We ran GGA-PBE on Ho2CoGe2 [C2/m] and found that its formation enthalpy is -0.75 eV per atom.
When K3Re2OBr10 [I4/mmm] is calculated with LAK (remark: doubtful: it includes the strain energy of another functional's geometry), the formation enthalpy is -1.30 eV per atom.
We ran rev-vdW-DF2 on InB5N6 [Cm] and found that its formation enthalpy is -0.89 eV per atom.
We ran LDA on Pb3ZnSe4 [R-3m] (remark: doubtful: it includes the strain energy of another functional's geometry) and found that its formation enthalpy is -0.43 eV per atom.
When InGaSe2Te [R3m] is calculated with optB88-vdW (remark: doubtful: it includes the strain energy of another functional's geometry), the formation enthalpy is -0.38 eV per atom.
When Mo2Co21B6 [Fm-3m] is calculated with GGA-PBE, the formation enthalpy is -0.22 eV per atom.
When Ca2MgCdN2I2 [Cmm2] is calculated with PET-OMat-S (machine-learned potential), the formation enthalpy is -0.72 eV per atom.
We ran rev-vdW-DF2 on MgCuS2 [P4mm] and found that its formation enthalpy is -0.55 eV per atom.
When Te3MoO12 [P4/m] is calculated with r²SCAN (remark: doubtful: it includes the strain energy of another functional's geometry), the formation enthalpy is -1.12 eV per atom.
We ran PBE+D3(BJ) on CdHgTe2 [P-6m2] (initially P-6m2) (remark: doubtful: it relaxed to a cell whose proportions differ from the given one's by over 8%) and found that its formation enthalpy is -0.08 eV per atom.
We ran SevenNet-0 (machine-learned potential) on In2GaBP4 [Pm] and found that its formation enthalpy is -0.11 eV per atom.
We ran AM05 on TiO2(B) [C2/m] (remark: doubtful: it includes the strain energy of another functional's geometry) and found that its formation enthalpy is -3.05 eV per atom. Experiment gives TiO2 (P42/mnm) a formation enthalpy of -943.9 kJ/mol (298 K, CODATA review of thermochemical data).